{"formula": "Co2RhIr2", "sg": "Cmcm", "xc": "HSE", "remark": "doubtful: the cell isn't fully relaxed", "formation energy [eV/atom]": -0.06}
{"formula": "AgPtIn2", "sg": "P4/mmm", "xc": "r²SCAN", "mass per unit volume [g cm⁻³]": 11.71, "mean NN distance [Å]": 2.881, "a-axis lattice constant [Å]": 3.400, "c lattice constant [Å]": 6.533, "mean distance d_avg of the 13 nearest atoms from the In site [Å]": 3.072}
{"formula": "Ca2Mn4N2AsP", "sg": "Amm2", "xc": "mBEEF", "remark": "not the ground state", "density of states within about 0.4 eV of the Fermi energy [states/eV per atom]": 0.534, "spin polarization near the Fermi level [%]": -2.54, "largest local magnetic moment (spin contribution) [μ_B]": 2.367}
{"formula": "Ge3SiO8", "sg": "P2/m", "xc": "PET-OMAD-S (machine-learned potential)", "VRH shear modulus G [GPa]": 147.3, "Young's modulus E in the Hill approximation [GPa]": 366.3, "Poisson's ratio νH in the Hill approximation": 0.243, "longitudinal sound speed in the polycrystalline material [km/s]": 8.694, "transverse acoustic velocity vT in polycrystalline form [km/s]": 5.067, "elastic Debye temperature θD [K]": 804.0}
{"formula": "cubic zirconium mononitride", "xc": "r2SCAN-L", "density of states within about 0.2 eV of the Fermi energy [states/eV per atom]": 0.342, "mean Fermi velocity ⟨vF⟩ [10⁵ m/s]": 9.930}
{"formula": "Ga2CrS4", "sg": "P-3m1", "case": "(0001) biaxial strain, ε = -1.5%", "xc": "PBEsol+DMFT", "largest long-lived d-shell local moment in the paramagnetic state [μ_B]": 3.828, "largest instantaneous d-shell magnetic moment [μ_B]": 3.960}
{"formula": "CuGaGe2O6", "sg": "R3", "xc": "r²SCAN", "cell volume per atom [Å3/atom]": 9.8}
{"formula": "HfSeH2", "sg": "I4mm", "xc": "PET-OMat-S (machine-learned potential)", "formation energy [eV/atom]": -0.71}
{"formula": "CdMgLi2N2", "sg": "R3m", "xc": "GGA-PBEsol", "electron band mass [m_0]": 0.11}
{"formula": "Na3ZnF6", "sg": "R3", "xc": "r²SCAN", "remark": "without LO-TO splitting", "highest phonon wavenumber at q = 0 (without LO–TO splitting) [1/cm]": 453}
{"formula": "YLaSbTe", "sg": "R3m", "xc": "GGA-PBEsol", "formation energy [eV/atom]": -1.41}
{"formula": "Sr3PBr3", "sg": "Pm-3m", "xc": "SCAN+rVV10", "computed direct band gap [eV]": 1.794}
{"formula": "CaMgO2", "sg": "R-3m", "case": "(0001) biaxial strain, ε = -0.8%", "xc": "EV93", "direction-averaged optical dielectric constant": 3.483, "directionally averaged long-wavelength refractive index": 1.866, "birefringence Δn (ne − no)": 0.004}
{"formula": "SnGe4Pb", "sg": "Imm2", "case": "external pressure of 3 GPa", "xc": "optB88-vdW", "lowest optical phonon frequency at Γ (imaginary shown as negative) [1/cm]": 16.86}
{"formula": "TaIrPtZn", "sg": "I-4m2", "xc": "HSE", "elastic stiffness coefficient c33 [GPa]": 449.1, "elastic stiffness coefficient c44 [GPa]": 113.8, "Poisson's ratio νH in the Hill approximation": 0.319, "longitudinal sound speed in the polycrystalline material [km/s]": 4.793, "transverse acoustic velocity vT in polycrystalline form [km/s]": 2.470, "elastic Debye temperature θD [K]": 334.2}
{"formula": "lead bismuth oxybromide", "sg": "I4mm", "xc": "HSE12s", "computed direct band gap [eV]": 2.981, "experiment": "PbBiO2Br (alloy, I4/mmm): band gap = 2.3 eV (absorption edge in diffuse reflectance at ambient pressure)"}